Calculated properties

Within r²SCAN, β-BaZn2As2 [I4/mmm] is found to have a DOS at EF of 0.012 states/eV per atom.
CaHF [F-43m] was studied in PBE0, where its calculated lowest direct band-gap energy E_dir equals 7.722 eV.
Within GGA-PBEsol, In6Se7 [P21/m] (-1% uniaxial strain along [100]) is found to have a volume per atom of 25 Å^3/atom. When unstrained In6Se7 (P21) is measured, the volume is 25.55 Å³/atom (diffraction).
MgNi2Ga [Fm-3m] was studied in PET-OMat-S (machine-learned potential), where its bulk elastic modulus equals 123 GPa.